First-principles data

MgBe3(CO3)4 [C2, no. 5] was studied in G0W0 from r2SCAN, where its calculated QP gap at the G0W0 level equals 9.89 eV. Sr3Al3TaSi2O14 [P321, no. 150] was studied in G0W0 from r2SCAN, where its calculated QP gap at the G0W0 level equals 7.57 eV. Within G0W0 from r2SCAN, CsK3Ba8O10 [P-3m1, no. 164] is found to have a calculated QP gap at the G0W0 level of 2.53 eV. TiO3H4F2 [P-1, no. 2] was studied in G0W0 from r2SCAN, where its calculated QP gap at the G0W0 level equals 4.93 eV. Within G0W0 from r2SCAN, SrZn3O4 [Cmc2_1, no. 36] is found to have a calculated QP gap at the G0W0 level of 3.48 eV. neodymium dioxymonocyanamide [P-3m1, no. 164] was studied in G0W0 from r2SCAN (remark: 4f levels left out), where its calculated QP gap at the G0W0 level equals 5.62 eV. BiScSnO6 [P4_2nm, no. 102] was studied in G0W0 from r2SCAN, where its calculated QP gap at the G0W0 level equals 2.62 eV. La2Te2O7 [Fd-3m] was studied in G0W0 from r2SCAN, where its calculated QP gap at the G0W0 level equals 2.65 eV. Within G0W0 from r2SCAN, HgCd2O2(OH)Cl [C2/m, no. 12] is found to have a calculated QP gap at the G0W0 level of 3.07 eV. KNaGa2Ti4O12 [P2_1/m, no. 11] was studied in G0W0 from r2SCAN, where its calculated QP gap at the G0W0 level equals 5.37 eV. Within G0W0 from r2SCAN, InGa5O8F2 [C2/m, no. 12] (atoms: as cut) is found to have a calculated QP gap at the G0W0 level of 4.43 eV. Within G0W0 from r2SCAN, GaOF [Pmmn, no. 59] (atoms: as cut) is found to have a calculated QP gap at the G0W0 level of 6.18 eV. Within G0W0 from r2SCAN, FrLi3Al8Sb4Te8 [I-4m2, no. 119] is found to have a calculated QP gap at the G0W0 level of 2.31 eV. Y3ScO6 [Ibca, no. 73] was studied in G0W0 from r2SCAN, where its calculated QP gap at the G0W0 level equals 6.32 eV. TlTaWMoSe6 [P-6, no. 174] was studied in G0W0 from r2SCAN, where its calculated QP gap at the G0W0 level equals 1.32 eV. Within G0W0 from r2SCAN, Ga3AlO6 [Pna2_1, no. 33] is found to have a calculated QP gap at the G0W0 level of 5.69 eV. In the lab, Al0.5Ga1.5O3 (alloy, monoclinic beta, C2/m) shows a band gap of 5.15 eV (film, XPS energy loss onset). Within G0W0 from r2SCAN, LiCdZn7GaSe2S8 [P21] is found to have a calculated QP gap at the G0W0 level of 2.77 eV. Within G0W0 from r2SCAN, RbTaNb2O8 [C2/c, no. 15] is found to have a calculated QP gap at the G0W0 level of 5.61 eV. PbTiSnO6 [Pca2_1, no. 29] was studied in G0W0 from r2SCAN, where its calculated QP gap at the G0W0 level equals 2.52 eV. Within G0W0 from r2SCAN, BaSrTe2 [R-3m, no. 166] is found to have a calculated QP gap at the G0W0 level of 3.08 eV. Within G0W0 from r2SCAN, Sr2SF2 [P-3m1] is found to have a calculated QP gap at the G0W0 level of 5.72 eV. Within G0W0 from r2SCAN, BaSr2As2S6 [Cc] (against: CdTe) is found to have a calculated QP gap at the G0W0 level of 3.42 eV. Within G0W0 from r2SCAN, TlAsO3 [R-3, no. 148] is found to have a calculated QP gap at the G0W0 level of 3.98 eV. SmBr2F [R3m, no. 160] was studied in G0W0 from r2SCAN (remark: 4f levels left out), where its calculated QP gap at the G0W0 level equals 6.36 eV. GeSiS3 [P2_1/c, no. 14] was studied in G0W0 from r2SCAN, where its calculated QP gap at the G0W0 level equals 3.31 eV. HgF2·H2O [P-1, no. 2] was studied in G0W0 from r2SCAN, where its calculated QP gap at the G0W0 level equals 4.74 eV. chalcopyrite magnesium silicon arsenide (against: water) was studied in G0W0 from r2SCAN, where its calculated QP gap at the G0W0 level equals 2.09 eV. Measurements on MgSiAs2 (I-42d) find a band gap of 1.83 eV. Within G0W0 from r2SCAN, KNa5Ba3O6 [P21/m] is found to have a calculated QP gap at the G0W0 level of 4.80 eV. Sr6TiSi5O18 [C2, no. 5] was studied in G0W0 from r2SCAN, where its calculated QP gap at the G0W0 level equals 7.61 eV. Within G0W0 from r2SCAN, orthorhombic magnesium silicon nitride [Pna2_1, no. 33] is found to have a calculated QP gap at the G0W0 level of 6.28 eV. As measured, it has a band gap of 5.6 eV (wurtzite-type superstructure, orthorhombic, powder, X-ray absorption and emission spectroscopy). Within G0W0 from r2SCAN, TlRe2O8 [P-1, no. 2] is found to have a calculated QP gap at the G0W0 level of 4.32 eV. Within G0W0 from r2SCAN, Si4C4F [P-3m1] is found to have a calculated QP gap at the G0W0 level of 2.23 eV.